DFT results

formula; symmetry; case; functional; remark; result; experiment
Cd2AsPSe6; R3; sheet, 2 layers; DFT (LDA); doubtful; conduction band minimum below the vacuum level 5.29 eV; -
(112̄0)-oriented Al4 Cu1 Ru1 surface; R3̄m; 4.0 Å slab; DFT (LDA); -; calculated band gap 0.00 eV; -
Al2 Au1 In1 P4; Pmm2; neutral vacancy on the P sublattice (next to 2 Al and 2 Au), 32-atom simulation cell, with respect to the elemental phases; PET-OMAD-S (machine-learned potential); -; formation energy E_f 1.23 eV; -
BiCuSeO; P4/nmm; Cl substituting for Se, 1 in 8; DFT-PBE; -; ΔE_sub -0.07 eV; -
Se4 Ta1 W1; Pmmn; -; DFT-r2SCAN; doubtful: it includes the strain energy of another functional's geometry; E_form -0.75 eV per atom; -
(001)-oriented Hf1 O2 surface; Pbca; 5.1 Å slab; HSE06@PBE; -; calculated band gap 4.84 eV; bulk Hf1 O2 (monoclinic, P21/c): band gap = 5.7 eV
(112̄0)-oriented C1 N1 Ta1 Ti1 surface; R3m; 9.2 Å slab; BLYP; doubtful: it includes the strain energy of another functional's geometry; E_surf 2.47 J/m^2; -
hexagonal close-packed Ru; -; -; DFT-PBEsol; -; V/N 13.3 Å^3/atom; volume = 13.57 Å³/atom (diffraction)
Cd1 O2 Zn1; P3m1; -; WC; doubtful: it includes the strain energy of another functional's geometry; E_form -1.16 eV per atom; -
Al5 As1 N2 P2; R3m; -; DFT-PBEsol; -; "cell length a 3.569 angstrom; length of lattice vector c 44.87 angstrom"; -
SnGe7SSe5Te2; Pm; -; rev-vdW-DF2; -; E_form -0.23 eV per atom; -
Al2 Ga2 N3 P1; Pm; -; DFT (LDA); -; "cell length a 5.350 angstrom; lattice parameter b 3.277 angstrom; length of lattice vector c 5.770 angstrom"; -
GaBP2; P3m1; Si substituting for Ga, 1 in 9; MACE-MPA-0+D3(BJ) (machine-learned potential); -; ΔE_sub -0.23 eV; -
(110)-oriented Nb3 Ta1 surface; Fm3̄m; 9.4 Å slab; r2SCAN+rVV10; -; work function φ 4.79 eV; -
(101̄0)-oriented Ca1 Cd1 Pb1 surface; P6̄2m; 20.0 Å slab; DFT-PBE; -; density of states N(E) averaged over approximately EF ± 0.2 eV 0.295 states/eV per atom; -
WMo2; P-3m1; -; DFT-r2SCAN; -; density of states N(E) averaged over approximately EF ± 0.4 eV 0.527 states/eV per atom; -
(112̄0)-oriented C2 Nb1 Ta1 surface; R3̄m; 4.7 Å slab; DFT-PBEsol; -; work function φ 4.16 eV; -
(111)-oriented cubic BaCl₂ surface; -; 17.1 Å slab; DFT-PBEsol; -; ionization potential (IP) 7.14 eV; -
Ge8 Si3 Sn3; Cm; -; DFT-r2SCAN; -; density of states N(E) averaged over approximately EF ± 0.4 eV 0.059 states/eV per atom; -
wurtzite GaSb; P63mc; -; r2SCAN+D4; -; E_form -0.20 eV per atom; GaSb (F-43m): formation enthalpy = -41.8 kJ/mol (298 K)
(010)-oriented N2 O1 Ti1 Zr1 surface; Cc; 10.8 Å slab; DFT-PBE; -; ionization potential (IP) 5.68 eV; -
geikielite (MgTiO3); R-3; (11-20) surface, 10.1 Å film; DFT-PBE; doubtful: it includes the strain energy of another functional's geometry; E_surf 1.24 J/m^2; -
Ag2 Br1 I1; R3m; -; DFT-PBE; doubtful: it includes the strain energy of another functional's geometry; E_form -0.37 eV per atom; -
(010)-oriented Ca2 Ga1 Sn1 surface; Amm2; 9.1 Å slab; DFT-PBEsol; -; E_surf 0.88 J/m^2; -
Co1 Ni4 Ru3; P2/m; Rh substituting for Ni (next to 4 Ni and 8 Ru), 1 in every 16 substituted; DFT-r2SCAN; doubtful: it includes the strain energy of another functional's geometry; ΔE_sub -0.04 eV; -
Ag5 Hg1 Sc1 Zr1; Amm2; -; DFT-r2SCAN; -; E_form -0.10 eV per atom; -
(010)-oriented Cd1 Sb1 surface; Pbca; 8.3 Å slab; DFT-PBEsol; -; conduction band minimum below the vacuum level 3.91 eV; -
ZrTiNbN3; Imm2; neutral Zr vacancy, 30-atom cell; PW91; -; density of states N(E) averaged over approximately EF ± 0.4 eV 0.365 states/eV per atom; -
L10 PdHg; -; Ga substituting for Hg, 1 in every 16 substituted; DFT-PBE; -; density of states N(E) averaged over approximately EF ± 0.4 eV 0.309 states/eV per atom; -
N6 Ta1 W5; P3m1; O substituting for N (site 1 of 6), 16.7% O doping; DFT-PBE; -; density of states N(E) averaged over approximately EF ± 0.4 eV 0.694 states/eV per atom; -
rhombohedral Bi; R-3m; (11-20) surface, 9.2 Å film; r2SCAN+rVV10; doubtful: it includes the strain energy of another functional's geometry; E_surf 0.48 J/m^2; Bi (phase not stated): mean surface energy = 0.55 J/m² (523 K, approximate value)
CoCu; P63/mmc; -; SevenNet-0 (machine-learned potential); -; V/N 11.4 Å^3/atom; -